r²SCAN+SOC predicts that tetragonal MgPtIn (#107) has an atomic volume of 18 Å³ per atom. r2SCAN predicts that monoclinic IrP2 (#14) has an atomic volume of 15 Å³ per atom. PET-MAD-S 1.6 (machine-learned potential) predicts that orthorhombic Pd4Cu5 (#71) has an atomic volume of 13 Å³ per atom. r2SCAN gives trigonal Sr3HfFe2O9 (#164) an atomic volume of 12 Å³ per atom. PET-OMAD-S (machine-learned potential) predicts that monoclinic ScInGa2N4 (#12) has an atomic volume of 11 Å³ per atom. PET-OMAD-S (machine-learned potential) predicts that AgAuInAlTe4 (C2) has an atomic volume of 31 Å³ per atom. LDA predicts that monoclinic Zn4SeTe2S (#8) has an atomic volume of 23 Å³ per atom. r2SCAN gives In3N2P (Imm2) an atomic volume of 18 Å³ per atom. r2SCAN predicts that orthorhombic SrAuSn2 (#63) has an atomic volume of 28 Å³ per atom. PBEsol gives Sr2GeS4 (Fddd) an atomic volume of 27 Å³ per atom. PBEsol predicts that Hf4ZrC5 (I4/mmm) has an atomic volume of 12 Å³ per atom. PBEsol gives tetragonal Ti4Nb3WCu4 (#107) an atomic volume of 15 Å³ per atom. PBEsol gives monoclinic CuAgIn2Te4 (#6) an atomic volume of 31 Å³ per atom. MACE-MPA-0 (machine-learned potential) predicts that monoclinic Nb4ReMo (#10) has an atomic volume of 17 Å³ per atom. In the lab, PdF3 (P321) shows a volume of 13.03 Å³/atom (diffraction). PET-MAD-S 1.6 (machine-learned potential) gives PdF3 (P321) (remark: doubtful: it relaxed to a cell whose proportions differ from the given one's by over 8%) an atomic volume of 14 Å³ per atom. rev-vdW-DF2 predicts that tetragonal ordered Si0.75Ge0.25S2 (#121) has an atomic volume of 21 Å³ per atom.